Simulation summary

crystal & symmetry & case & functional & remark & highest-frequency Γ mode without LO–TO splitting [cm^-1] & experiment \\
\hline
zinc selenide & P6$_{3}$mc & with the lattice vectors of ZnS & GGA-PBEsol & without LO-TO splitting & 289 & unstrained ZnSe (zincblende, F-43m): highest zone-centre phonon = 207 cm⁻¹ (Raman scattering) \\
ZB indium phosphide & - & (001) biaxial strain, ε = +1.2% & GGA-PBEsol & without LO-TO splitting & 293 & InP (F-43m): highest zone-centre phonon = 304 cm⁻¹ (at room temperature, by Raman scattering, on a single crystal) \\
beta-quartz silica & - & (0001) biaxial strain, ε = +1.5% & GGA-PBEsol & without LO-TO splitting & 1163 & unstrained SiO2 (rutile (stishovite), P42/mnm): highest zone-centre phonon = 967 cm⁻¹ (Raman scattering) \\
Ni$_{3}$Sn$_{2}$Sb$_{2}$ & Cm & - & MACE-MPA-0 (machine-learned potential) & without LO-TO splitting & 219 & - \\
InSbS$_{3}$ & R3m & - & PET-OMAD-S+D3(BJ) (machine-learned potential) & without LO-TO splitting & 305 & - \\
lithium bromide & - & two-dimensional crystal, under an in-plane biaxial strain of +1.6% & PET-OMat-S (machine-learned potential) & without LO-TO splitting & 308 & - \\
Cd$_{4}$SSe$_{2}$Te & P3m1 & (0001) biaxial strain, ε = +1% & Stillinger-Weber (force field) & without LO-TO splitting & 347 & - \\
InGa$_{2}$AlS$_{6}$ & R3 & - & SevenNet-l3i5 (machine-learned potential) & without LO-TO splitting & 348 & - \\
WZ indium arsenide & - & (0001) biaxial strain, ε = -1.5% & GGA-PBE & without LO-TO splitting & 210 & InAs (P63mc): highest zone-centre phonon = 217.2 cm⁻¹ (nanostructure, 78 K, Raman scattering) \\
Ge$_{2}$Cd$_{2}$SeTe$_{3}$ & Pmmm & - & PET-OMat-S (machine-learned potential) & without LO-TO splitting & 118 & - \\
anatase hafnium oxide & - & - & GGA-PBEsol & without LO-TO splitting & 656 & HfO2 (monoclinic, P21/c): highest zone-centre phonon = 774 cm⁻¹ (highest Raman-active mode, Raman spectroscopy) \\
ordered Ge$_{0.125}$Si$_{0.875}$ & Amm2 & uniaxial strain ε = -0.5% along [001] & GFN1-xTB (tight binding) & without LO-TO splitting & 444 & - \\